{"formula": "Zr5Ge4", "sg": "P6_3/mcm, No. 193", "case": "Hf atom occupying a Zr lattice site (Hf_Zr) (7-fold site), substituted fraction x = 1/20", "xc": "HSE06", "density of states within about 0.4 eV of the Fermi level [states/eV per atom]": 0.390}
{"formula": "AlIr5Mg2B2", "sg": "P4/mbm, No. 127", "xc": "r2SCAN+SOC", "density of states within about 0.4 eV of the Fermi level [states/eV per atom]": 0.286}
{"formula": "Y8C3N", "sg": "R-3m", "case": "neutral Y vacancy (next to 2 C and 1 N), 24-atom cell", "xc": "HSE06", "density of states within about 0.4 eV of the Fermi level [states/eV per atom]": 0.518}
{"formula": "Sr2Ca2La4In7Sn", "sg": "R-3m", "case": "far pair", "xc": "r2SCAN+SOC", "density of states within about 0.4 eV of the Fermi level [states/eV per atom]": 0.588}
{"formula": "Hf2Ge", "sg": "I4/mcm, No. 140", "case": "Cu atom occupying a Ge lattice site (Cu_Ge), substituted fraction x = 1/8", "xc": "r2SCAN", "density of states within about 0.4 eV of the Fermi level [states/eV per atom]": 0.577}
{"formula": "Zn4Pt3La2Mg", "sg": "P-4m2, No. 115", "xc": "r2SCAN", "density of states within about 0.4 eV of the Fermi level [states/eV per atom]": 0.496}
{"formula": "ordered Ta0.25Nb1.75N3", "sg": "Pm, No. 6", "xc": "HISS", "remark": "doubtful: the cells may differ in a second way, such as a distortion that only some of them made, so their differences needn't come from the stated change", "density of states within about 0.4 eV of the Fermi level [states/eV per atom]": 0.190}
{"formula": "Zn2MgSr5", "sg": "Fmmm, No. 69", "case": "La atom occupying a Sr lattice site (La_Sr) (9-fold site), substituted fraction x = 1/20", "xc": "HSE06", "density of states within about 0.4 eV of the Fermi level [states/eV per atom]": 0.942}
{"formula": "Ir5In2Sn5", "sg": "I4mm", "case": "Ge substituting for In, 1 in 6", "xc": "r2SCAN+rVV10", "remark": "doubtful: the average over energy may be far from the value at the Fermi level itself, and can even change the other way", "density of states within about 0.4 eV of the Fermi level [states/eV per atom]": 0.376}
{"formula": "CoAuSn2", "sg": "P-3m1", "case": "Ru substituting for Co, 1 in 9", "xc": "r2SCAN", "density of states within about 0.4 eV of the Fermi level [states/eV per atom]": 0.553}
{"formula": "HfIr3B4", "sg": "P-3", "case": "neutral Ir vacancy, 48-atom cell", "xc": "rev-vdW-DF2", "density of states within about 0.4 eV of the Fermi level [states/eV per atom]": 0.242}
{"formula": "AlCu3", "sg": "Pmmn, No. 59", "xc": "r2SCAN", "density of states within about 0.4 eV of the Fermi level [states/eV per atom]": 0.300}
{"formula": "Li2RuSnO6", "sg": "Pnn2", "xc": "r2SCAN", "density of states within about 0.4 eV of the Fermi level [states/eV per atom]": 0.217, "spin polarisation near the Fermi level [%]": 94.41, "largest spin moment on one atom [μB]": 1.173}
{"formula": "spinel VMg2O4", "case": "Li atom occupying a vanadium lattice site (Li_V), substituted fraction x = 1/4", "xc": "LDA", "density of states within about 0.4 eV of the Fermi level [states/eV per atom]": 0.139, "net spin moment of the cell [μB]": 0.001, "largest spin moment on one atom [μB]": 0.000}
{"formula": "Ga2Sr3GeSi", "sg": "C2, No. 5", "case": "Sb atom occupying a Ge lattice site (Sb_Ge), substituted fraction x = 1/5", "xc": "PBEsol", "density of states within about 0.4 eV of the Fermi level [states/eV per atom]": 0.350}
{"formula": "4Hb-tantalum disulphide", "sg": "P6_3/mmc, No. 194", "case": "Te atom occupying a Ta lattice site (Te_Ta) (site 1 of 2), 25% Te doping", "xc": "HSE06+D3(BJ)", "density of states within about 0.4 eV of the Fermi level [states/eV per atom]": 0.376}
{"formula": "Pt9RuMg2", "sg": "P4/mmm, No. 123", "case": "Ir atom occupying a Pt lattice site (Ir_Pt) (site 3 of 4), substituted fraction x = 1/18", "xc": "OFR2", "density of states within about 0.4 eV of the Fermi level [states/eV per atom]": 0.954}
{"formula": "U2N2Te", "sg": "P-3m1, No. 164", "case": "neutral missing N atom (v_N), simulation box of 30 atoms", "xc": "HSE06", "density of states within about 0.4 eV of the Fermi level [states/eV per atom]": 0.267, "spin polarisation near the Fermi level [%]": 81.76, "net spin moment of the cell [μB]": 26.98, "largest spin moment on one atom [μB]": 1.785}
{"formula": "Sn4Cu5Au", "sg": "P1, No. 1", "case": "neutral missing Sn atom (v_Sn) (site 2 of 4), simulation box of 30 atoms", "xc": "PBEsol", "density of states within about 0.4 eV of the Fermi level [states/eV per atom]": 0.348}
{"formula": "Sn2Ni9Sb", "sg": "P4/mmm, No. 123", "case": "Au atom occupying a Ni lattice site (Au_Ni) (site 4 of 4), substituted fraction x = 1/36", "xc": "PBEsol", "density of states within about 0.4 eV of the Fermi level [states/eV per atom]": 0.606}
{"formula": "Co2Sr2O5", "sg": "Cm, No. 8", "xc": "r2SCAN", "density of states within about 0.4 eV of the Fermi level [states/eV per atom]": 0.290, "spin polarisation near the Fermi level [%]": -16.54, "largest spin moment on one atom [μB]": 2.788, "experimental value": "SrCoO2.5 (Ima2): ordered moment = 3.12 μB (for Co, give or take 0.13, the larger of two, on the octahedral site, at 10 K, by neutron diffraction, on a powder)"}
{"formula": "alpha-dititanium trioxide", "case": "Pd atom occupying a Ti lattice site (Pd_Ti), substituted fraction x = 1/16", "xc": "GFN1-xTB (tight binding)", "density of states within about 0.4 eV of the Fermi level [states/eV per atom]": 1.421}
{"formula": "ordered Ba0.5Sr1.5CaTcO6", "sg": "P-4, No. 81", "xc": "PBEsol", "density of states within about 0.4 eV of the Fermi level [states/eV per atom]": 0.519, "energy of mixing from Ba2CaTcO6 and Sr2CaTcO6 in the I4/m structure [meV/atom]": 5.295}
{"formula": "Al6Pd4Ca", "sg": "P-6m2, No. 187", "case": "neutral missing Pd atom (v_Pd) (9-fold site), simulation box of 33 atoms", "xc": "HSE06", "density of states within about 0.4 eV of the Fermi level [states/eV per atom]": 0.288}